{"compound": "orthorhombic ZnGeN2", "space_group": "Pna21", "method": "B3LYP", "formation energy per atom [eV atom⁻¹]": -0.18}
{"compound": "hcp zinc", "method": "MS2", "remark": "without LO-TO splitting", "highest Γ-point phonon frequency [cm-1]": 145, "experimental value": "highest zone-centre phonon = 4.57 THz, or 152 cm⁻¹ (hcp, 80 K, Γ3+ mode)"}
{"compound": "rock salt sodium bromide", "method": "BLYP", "theoretical VBM–CBM gap [eV]": 3.98, "experimental value": "optical gap = 6.7 eV (lowest absorption peak)"}
{"compound": "CePO4 (cerium phosphate)", "space_group": "P2_1/c, no. 14", "method": "r2SCANh", "lattice constant a [Å]": 6.465, "cell parameter along the b axis [Å]": 7.033, "c [Å]": 8.204, "unit cell parameter beta [°]": 126.27, "experimental value": "b = 7.025 Å (powder X-ray diffraction, on the paper's own axes)"}
{"compound": "TaCl5 (tantalum pentachloride)", "space_group": "C2/m, no. 12", "method": "PBEsol", "lattice constant a [Å]": 19.301, "cell parameter along the b axis [Å]": 18.197, "c [Å]": 6.081, "unit cell parameter beta [°]": 90.55}
{"compound": "CrC6O6 (chromium hexacarbonyl)", "space_group": "Pnma, no. 62", "method": "PBE", "atomic volume [Å³/atom]": 19.6, "experimental value": "volume = 14.88 Å³/atom (11 K, diffraction)"}
{"compound": "As2O5", "space_group": "P212121", "method": "RPBE", "theoretical VBM–CBM gap [eV]": 1.30}
{"compound": "Y-124 (Y-124)", "method": "optB86b-vdW", "shear modulus (isotropic average) [GPa]": 45.6, "polycrystalline Young's modulus E [GPa]": 121, "isotropic Poisson's ratio": 0.328, "elastic tensor component C11 [GPa]": 259, "elastic tensor component C12 [GPa]": 80.0, "elastic tensor component C13 [GPa]": 110}
{"compound": "rutile SnO2", "space_group": "P42/mnm", "method": "MS2", "atomic volume [Å³/atom]": 12.3, "experimental value": "volume = 11.92 Å³/atom (diffraction)"}
{"compound": "jeppeite (potassium hexatitanate)", "method": "PBE0", "theoretical VBM–CBM gap [eV]": 5.31, "experimental value": "band gap = 3.5 eV (powder)"}
{"compound": "Ir2S3", "space_group": "Pbcn", "method": "PET-OMat (a learned potential that was trained on PBE), at its own relaxed structure and not DFT's", "atomic volume [Å³/atom]": 16.1}
{"compound": "C14 Cr2Ti", "method": "optB88-vdW", "shear modulus (isotropic average) [GPa]": 65.0, "polycrystalline Young's modulus E [GPa]": 176, "isotropic Poisson's ratio": 0.354, "elastic tensor component C11 [GPa]": 310, "elastic tensor component C12 [GPa]": 147, "elastic tensor component C13 [GPa]": 153}